DFT results

We ran Stillinger-Weber (force field) on hexagonal cadmium telluride and found that its volume is 34.0 Å³/atom. In the lab, CdTe (F-43m) shows a volume of 34.01 Å³/atom (diffraction).
We ran GFN1-xTB (tight binding) on graphite (C) [P63/mmc] and found that its volume is 8.6 Å³/atom. When it is measured, the volume is 8.82 Å³/atom (diffraction).
We ran PET-OMat-S+D3(BJ) (machine-learned potential) on ZrMo2O8 [P-3m1] and found that its volume is 16.6 Å³/atom. Measurements on ZrMo2O8 (C2/c) find a volume of 13.00 Å³/atom (diffraction).
When WSSe [P$\bar{6}$m2] is calculated with PBE+D3(BJ), the volume is 18.6 Å³/atom.
When Co4GeSi3 [P21] (+1% uniaxial strain along [001]) is calculated with GFN1-xTB (tight binding), the volume is 11.6 Å³/atom.
We ran DFT (r2SCAN) on GaAlSb$_{2}$ [P3m1] and found that its volume is 29.2 Å³/atom.
We ran DFT (PBEsol) on CoNi2Cu2 [R3m] (-1.5% biaxial strain in the (0001) plane) and found that its volume is 10.5 Å³/atom.
When SnPbSeTe [R3m] is calculated with rev-vdW-DF2, the volume is 30.8 Å³/atom.
We ran MACE-MPA-0 (machine-learned potential) on ScYAl$_{2}$O$_{6}$ [Imm2] and found that its volume is 10.1 Å³/atom.
When rutile titanium dioxide [P4$_{2}$/mnm] ((001) biaxial strain, ε = -1%) is calculated with GFN1-xTB (tight binding), the volume is 9.1 Å³/atom. Experiment gives unstrained TiO2 (P42/mnm) a volume of 10.41 Å³/atom (diffraction).
When FeCoB2 [P21/m] (+2% uniaxial strain along [100]) is calculated with PET-OMat-S (machine-learned potential), the volume is 7.9 Å³/atom.
When vacancy-ordered double perovskite cesium tellurium iodide is calculated with MACE-MPA-0 (machine-learned potential), the volume is 49.6 Å³/atom.
When WC-type niobium nitride [P$\bar{6}$m2] is calculated with DFT (PBE), the volume is 10.9 Å³/atom. In experiments on NbN (P-6m2), the volume is 10.44 Å³/atom (diffraction).
We ran r2SCAN+rVV10 on MgCdTe2 [R3m] and found that its volume is 34.0 Å³/atom.
When TaSbO5 [I4mm] (at 20 GPa) is calculated with DFT (PBEsol), the volume is 15.6 Å³/atom.
We ran DFT (LDA) on Y$_{2}$InN$_{3}$ [P$\bar{3}$m1] and found that its volume is 13.3 Å³/atom.
When Zn$_{7}$S$_{6}$Se [Imm2] is calculated with PET-OMat-S (machine-learned potential), the volume is 20.7 Å³/atom.
We ran SevenNet-0+D3(BJ) (machine-learned potential) on Ga8Te3Se3S2 [Cm] and found that its volume is 25.9 Å³/atom.
When Pb$_{2}$TiSnO$_{6}$ [Pmm2] is calculated with DFT (PBEsol), the volume is 13.2 Å³/atom.
We ran SevenNet-0 (machine-learned potential) on CaSrZr$_{2}$O$_{6}$ [P4/mmm] and found that its volume is 14.6 Å³/atom.
When SiC$_{3}$ [Imm2] is calculated with Tersoff (force field) (remark: doubtful: it relaxed to a cell whose proportions differ from the given one's by over 8%), the volume is 8.4 Å³/atom.
We ran DFT (r2SCAN) on Sc$_{5}$BN$_{6}$ [R32] and found that its volume is 12.5 Å³/atom.
We ran DFT (r2SCAN) on HfNbO4 [P21] and found that its volume is 11.1 Å³/atom.
When α-sodium azide (at a pressure of 4.5 GPa) is calculated with PET-OMat-S (machine-learned potential), the volume is 12.7 Å³/atom.